With DFT-PBE, we obtain for TiO₂-II in Pbcn (biaxially strained by +1.5% in the (100) plane) a longest distance from O to its first shell of neighbours of 2.142 Å and a strain normal to the (100) plane of -1.482 %.
With DFT-PBEsol, we obtain for L12 CuAu₃ (under uniaxial strain of -1% in the [001] direction) a lowest optical phonon at the zone centre (negative if imaginary) of 86.31 cm⁻¹.
With HSE06@PBE, we obtain for a two-dimensional crystal of Bi₂S₃ (isotropic in-plane strain of +1.2%) an electron affinity of 5.23 eV.
Experimentally, unstrained BeO (bromellite, P63mc) has a highest zone-centre phonon of 1097 cm⁻¹ (Raman). Calculations on wurtzite BeO (shear strain of +3.38% between the [0001] and [11-20] directions) with DFT-PBEsol (remark: without LO-TO splitting) yield a highest zone-center phonon frequency of 873 cm⁻¹.
Calculations on WP in P-6m2 with PBE+SOC yield a density of states within about 0.2 eV of the Fermi level of 0.403 states/eV per atom and a mean Fermi velocity of 6.417 10⁵ m/s.
Calculations on ordered Ga₀.₅Al₀.₅ in Pm-3m with LAK yield a volume of 17.1 Å³ per atom.
As measured, unstrained NbRu (P4/mmm) has a volume of 15.21 Å³/atom (diffraction). Calculations on NbRu in P4/mmm (+2.4% uniaxial strain along [110]) with DFT-PBEsol yield a volume of 15.5 Å³ per atom.
With MACE-MPA-0 (machine-learned potential), we obtain for YLuZr2O7 in Imma a volume of 13.3 Å³ per atom.